GGA-PBE predicts that the (110) surface of zinc-blende AlP (F-43m) (3.9 Å film) has a calculated VBM–CBM gap of 2.27 eV. Measurements on bulk AlP (F-43m) find a band gap of 2.45 eV (300 K, indirect absorption edge).
HSE predicts that a freestanding sheet of orthorhombic SnO (Pmn2₁, #31) (layer count 1) has a calculated VBM–CBM gap of 3.39 eV. Experimentally, SnO (P4/nmm) has an optical gap of 4.2 eV (nanostructure, 1 layer, electron energy-loss onset).
HSE06@PBE predicts that Li4H8O4Br3Cl (Pm) has a calculated VBM–CBM gap of 5.89 eV.
r²SCAN gives tetragonal MgCu₂ (I4₁/amd, #141) a calculated VBM–CBM gap of 0.00 eV. As measured, MgCu2 (Fd-3m) has a band gap of 0 eV (metallic, no gap).
LDA gives a freestanding sheet of orthorhombic ZrMoS₄ (Pmmn, #59) (2 ML) a calculated VBM–CBM gap of 0.00 eV.
r²SCAN predicts that orthorhombic ordered Sn₀.₅Si₀.₅O₂ (C222₁, #20) has a calculated VBM–CBM gap of 3.72 eV.
GGA-PBE predicts that a (110) film of AuCu (about 10 Å thick, with Zn for the outermost Au) has a calculated VBM–CBM gap of 0.00 eV.
HSE06@PBE gives tetragonal TlInSe₂(101) (I4/mcm, #140) (7.8 Å thick film) a calculated VBM–CBM gap of 1.92 eV. Experiment gives bulk TlInSe2 (I4/mcm) a band gap of 1.2 eV (indirect).